According to HSE06, a 2D slab of antimony oxysulfide (Sb$_{2}$OS$_{2}$) (in-plane uniaxial ε = +1.2%, ⊥ shortest lattice translation) has a calculated smallest direct gap of 2.825 eV.

According to PET-OMAD-S (machine-learned potential), LiPtCd$_{2}$ in Fm$\bar{3}$m, #225 (lattice parameters set to LiPtIn$_{2}$ values) has a lowest optical phonon at the zone centre (negative if imaginary) of 112.5 cm⁻¹.

At the PET-OMat-S (machine-learned potential) level, Si$_{6}$CSn$_{5}$ in Cm, #8 (uniaxially strained by -2.4% along [100]) shows a volume of 22.1 Å³ per atom.

According to HSE06@PBE, beta-gallium(III) oxide in C2/m, #12 (applied [001]–[010] shear of +3.38%) has a calculated smallest direct gap of 4.031 eV. In the lab, unstrained Ga2O3 (β, C2/m) shows a smallest direct gap of 4.9 eV (ARPES).

At the PET-MAD-S 1.6 (machine-learned potential) level, LiAg$_{3}$ in Cmmm, #65 shows an energy of formation of -0.10 eV per atom.

At the SevenNet-l3i5 (machine-learned potential) level, Ni3Sb2PCl in C2 (-2% uniaxial strain along [001]) shows a volume of 17.4 Å³ per atom.

According to PBEsol, SnSi$_{4}$C$_{3}$Ge$_{2}$ in P3m1, #156 (P = 2.5 GPa) has a change in volume of -2.054 %.

At the PET-OMat-S (machine-learned potential) level, Tl$_{5}$Te$_{3}$ in I4/mcm, #140 (biaxial ε$_{∥}$ = +2%, (100) plane) shows a volume of 34.4 Å³ per atom. When unstrained Tl5Te3 (I4/mcm) is measured, the volume is 31.37 Å³/atom (diffraction).

At the rev-vdW-DF2 level, FeCl2 in C2/m (+3% biaxial strain in the (001) plane) (remark: not the ground state) shows a volume of 21.4 Å³ per atom. When unstrained FeCl2 (R-3m) is measured, the volume is 21.91 Å³/atom (diffraction).

At the PBE level, TeSe$_{5}$ in C2, #5 shows a volume of 29.8 Å³ per atom.

At the HSE06 level, PbV2O6 in C2/m (+1% biaxial strain in the (001) plane) shows a calculated smallest direct gap of 3.347 eV. In the lab, unstrained PbV2O6 (Pnma) shows a band gap of 2.6 eV.

According to PBE, CuAu-I ordered In$_{0.5}$Ga$_{0.5}$As has a bulk modulus of 55 GPa.